DFT-PBEsol predicts that the (100) face of CoRhSrAs2 (I-4m2) (7.8 Å thick film) has a density of states within about 0.2 eV of the Fermi level of 0.502 states/eV per atom.
Experiment gives NbScO4 (P2/c) an optical gap of 4.8 eV (from a fit with excitons, not a Tauc plot, at room temperature, by diffuse reflectance, on a powder). DFT-HSE06 predicts that Mo_Sc in wolframite-type NbScO4 (1 out of 4) has a theoretical widest gap near the Fermi level of 2.307 eV, a theoretical gap between filled and empty levels of 2.307 eV, a net spin moment of the cell of 3 μB and a largest spin moment on one atom of 1.912 μB.
DFT (LDA) gives the (110) face of Co2NbMg (Fm-3m) (6.3 Å thick film) a net magnetic moment of 0.00 μB per atom.
PET-OMat-S (machine-learned potential) predicts that the (010) face of Bi3PS3 (P2_1/m) (4.1 Å thick film) has a surface energy of 0.20 J/m².
DFT-PBEsol gives the (11-20) surface of Ga4BAs4Sb (R3m) (5.9 Å film) an electron affinity of 4.56 eV.
r²SCAN+D3(BJ) gives Ti6Si2CF6 (P-31m) (remark: doubtful: the cell and its end members may not have kept one structure) an energy of mixing from Ti2CF2 and Ti2SiF2 in the P-3m1 structure of 122.9 meV/atom.
DFT-PBEsol gives neutral Cu_i in SnTiBa2O6 (Amm2) (30-atom supercell) (remark: doubtful) a net spin moment of the cell of 0.250 μB and a largest spin moment on one atom of 0.065 μB.
DFT-HSE06 predicts that the (11-20) surface of LaPtSbO6 (P312) (5.3 Å film) has a surface energy of 1.41 J/m².
HSE12s predicts that Cd_In in cubic elpasolite InKCs2Cl6 (1 out of 4) has a theoretical widest gap near the Fermi level of 4.895 eV, a theoretical gap between filled and empty levels of 0.000 eV, a net spin moment of the cell of 1 μB and a largest spin moment on one atom of 0.142 μB.
DFT-PBEsol gives TaCsP2O8 (C2/m) (remark: doubtful) a hole mass (harmonic mean over directions) of 3.737 m_e.
DFT-PBEsol gives CaAgGe2 (P21/m) a density of states within about 0.2 eV of the Fermi level of 0.254 states/eV per atom.
DFT-HSE06 predicts that the (110) face of Pd3MoHf4 (P4/mmm) (9.2 Å thick film) has a theoretical band gap of 0.00 eV.